21H-SiC, +1% biaxial strain in the (0001) plane by PBEsol => volume 10.5 Å³ per atom; vs observed: unstrained SiC (R3m): volume = 10.36 Å³/atom (diffraction)
NiAs-type TiSb by BEEF-vdW => volume 22.3 Å³ per atom; vs observed: volume = 22.91 Å³/atom (diffraction)